{"compound": "Cu6GeZn", "space_group": "P-6m2", "method": "SevenNet-0 (machine-learned potential)", "mean atomic volume [Å³ per atom]": 12.5}
{"compound": "Al2GaZr", "space_group": "I4/mmm", "method": "r2SCAN-L", "mean atomic volume [Å³ per atom]": 17.4}
{"compound": "Ag2Cu3Ni", "space_group": "P-3m1", "system": "[0001] axis strained uniaxially by +1%", "method": "HSE06", "mean atomic volume [Å³ per atom]": 13.9}
{"compound": "Cd2Cl2P", "space_group": "C2/m", "method": "LDA", "mean atomic volume [Å³ per atom]": 22.8, "experimental value": "Cd2Cl2P (P21/c): volume = 23.90 Å³/atom (diffraction)"}
{"compound": "Ga3Mg", "space_group": "I4/mmm", "method": "HSE06", "mean atomic volume [Å³ per atom]": 18.4}
{"compound": "Ga2PdSrZn", "space_group": "I-4m2", "method": "HSE06", "mean atomic volume [Å³ per atom]": 20.7}
{"compound": "GaAl3N2P2", "space_group": "Pm", "system": "+3% uniaxial strain along [001]", "method": "LDA", "mean atomic volume [Å³ per atom]": 14.8}
{"compound": "Pd5Zn", "space_group": "C2/m", "method": "r2SCAN", "mean atomic volume [Å³ per atom]": 14.6}
{"compound": "Al3In2P2Sb3", "space_group": "R3m", "method": "r2SCAN", "mean atomic volume [Å³ per atom]": 27.9}
{"compound": "Cd2HgS4Zn", "space_group": "Cm", "method": "PET-OMat-S (machine-learned potential)", "mean atomic volume [Å³ per atom]": 24.7}
{"compound": "Sn2Te5Zn3", "space_group": "I-4m2", "method": "PBEsol", "mean atomic volume [Å³ per atom]": 33.6}
{"compound": "CGe3Si2", "space_group": "P3m1", "method": "r2SCAN+SOC", "mean atomic volume [Å³ per atom]": 18.2}
{"compound": "hexagonal Sc3In", "space_group": "P63/mmc", "method": "r2SCAN+rVV10", "mean atomic volume [Å³ per atom]": 23.0, "experimental value": "volume = 23.13 Å³/atom (diffraction)"}
{"compound": "Ag3BaLu2", "space_group": "P4/mmm", "method": "HSE06", "mean atomic volume [Å³ per atom]": 26.0}
{"compound": "HfPb2SiO8", "space_group": "I-4m2", "method": "PBEsol", "mean atomic volume [Å³ per atom]": 12.9}
{"compound": "CaCdSi2N4", "space_group": "I-4", "method": "PBEsol", "mean atomic volume [Å³ per atom]": 11.9}